{"compound": "La2LuScO6", "space_group": "No. 187", "method": "r²SCAN", "formation energy [eV/atom]": -3.74}
{"compound": "TiTaMo4", "space_group": "No. 65", "method": "HSE06", "average DOS within approximately ±0.4 eV of the Fermi level [states/eV per atom]": 0.508}
{"compound": "MnCo3Ga4(110) slab", "space_group": "No. 123", "system": "3.9 Å thick", "method": "PBEsol", "work function [eV]": 4.68}
{"compound": "ZrTaCo3Ni", "space_group": "No. 160", "method": "r²SCAN", "remark": "doubtful", "E_mix (ref. ZrTaCo4 and ZrTaNi4, both F-43m) [meV atom⁻¹]": -5.253}
{"compound": "Ti4NbCN4", "space_group": "No. 166", "method": "HSE06", "average DOS within approximately ±0.4 eV of the Fermi level [states/eV per atom]": 0.295}
{"compound": "HoSI", "space_group": "No. 59", "system": "freestanding sheet, thickness 1 layer", "method": "LDA (VWN)", "largest single-site spin moment (m_max) [Bohr magnetons]": 3.727}
{"compound": "BaSi4O9", "space_group": "P-6c2", "system": "Se substituting for Si (6-fold site), 1 in 8", "method": "r2SCAN+D3(BJ)-ATM", "energy of substitution [eV]": 8.69}
{"compound": "Au8Cu", "space_group": "I4/mmm", "system": "neutral O interstitial, 27-atom cell, Cu-rich", "method": "r2SCAN+D3(BJ)", "E_form [eV]": 1.14}
{"compound": "UPdCu4", "space_group": "No. 216", "method": "EV93", "theoretical largest energy gap near the Fermi level [eV]": 0.215, "theoretical energy gap between occupied and unoccupied states [eV]": 0.215}
{"compound": "AuCu4Mg2Zn2", "space_group": "No. 44", "method": "r2SCAN+SOC", "remark": "doubtful: it includes the strain energy of another functional's geometry", "formation energy [eV/atom]": -0.12}
{"compound": "Hf2TaS5Te", "space_group": "P3m1", "method": "rVV10", "average DOS within approximately ±0.4 eV of the Fermi level [states/eV per atom]": 0.365}
{"compound": "Mn3Sn", "space_group": "No. 194", "system": "Lu_Mn, 1 in every 18 substituted", "method": "PBEsol", "average DOS within approximately ±0.4 eV of the Fermi level [states/eV per atom]": 1.138, "DOS spin polarization near EF [%]": 20.69, "total magnetization of the cell [Bohr magnetons]": 29.41, "largest single-site spin moment (m_max) [Bohr magnetons]": 2.136}
{"compound": "EuHg3(0001) slab", "space_group": "No. 194", "system": "7.6 Å thick", "method": "PBEsol", "remark": "not the ground state", "DOS spin polarization near EF [%]": 32.53, "largest single-site spin moment (m_max) [Bohr magnetons]": 6.933}
{"compound": "lithium indium diphosphate", "space_group": "No. 4", "system": "Na_Li, 1 in every 6 substituted", "method": "MS1", "remark": "doubtful: it includes the strain energy of another functional's geometry", "energy of substitution [eV]": 0.33}
{"compound": "Mg2Pd9In", "space_group": "No. 123", "system": "Ag_In, 1 in every 4 substituted", "method": "r²SCAN", "unit-cell edge length a [Å]": 3.947, "unit-cell parameter c [Å]": 11.88, "mean dopant-site bond length (CN = 12) [Å]": 2.817, "volume change per atom [%]": -0.314}
{"compound": "La2Ag2O5(100) slab", "space_group": "No. 12", "system": "12.3 Å thick", "method": "AM05", "surface formation energy [J/m2]": 0.58}
{"compound": "Föppl-structure lithium peroxide", "system": "Cr_Li (site 1 of 2), 1 in every 36 substituted", "observed": "undoped LiO (P63/mmc): optical gap = 3.0 eV (powder, 295 K, UV/Vis diffuse reflectance)", "method": "TPSSh", "remark": "doubtful: the run may have ended in a false, metastable or unconverged electronic or spin state", "theoretical largest energy gap near the Fermi level [eV]": 0.642, "theoretical energy gap between occupied and unoccupied states [eV]": 0.000}
{"compound": "Sc2Au4ZnGa", "space_group": "No. 166", "method": "r2SCAN+SOC", "remark": "doubtful: it includes the strain energy of another functional's geometry", "formation energy [eV/atom]": -0.66}
{"compound": "Tl2HgSe2", "space_group": "P21/c", "system": "neutral Hg interstitial, 30-atom cell", "method": "GAM", "theoretical energy gap between occupied and unoccupied states [eV]": 0.000}
{"compound": "Y2Sc2GaN5", "space_group": "No. 160", "method": "r²SCAN", "unit-cell edge length a [Å]": 3.277, "unit-cell parameter c [Å]": 39.49}
{"compound": "TiMo2S5Se", "space_group": "No. 8", "system": "freestanding sheet, thickness 1 layer", "method": "r2SCAN+D3(BJ)", "average nearest-neighbor distance [Å]": 2.408, "thickness between the outermost atoms [Å]": 3.275, "unit-cell edge length a [Å]": 3.237, "cell parameter along the b axis [Å]": 16.91}
{"compound": "AcFBrI", "system": "neutral V_Ac in a sheet, supercell of 36 atoms", "method": "PBEsol", "theoretical largest energy gap near the Fermi level [eV]": 2.199, "theoretical energy gap between occupied and unoccupied states [eV]": 0.352}
{"compound": "Ta3Mo4", "system": "thin film exposing the (001) face, ≈11-Å-thick layer, film plane {100} in the underlying cubic frame", "method": "MS-PBEl", "average DOS within approximately ±0.2 eV of the Fermi level [states/eV per atom]": 1.508}
{"compound": "SrZn(001) slab", "space_group": "No. 62", "system": "6.2 Å thick", "method": "PET-MAD-S 1.6 (machine-learned potential)", "surface formation energy [J/m2]": 0.55}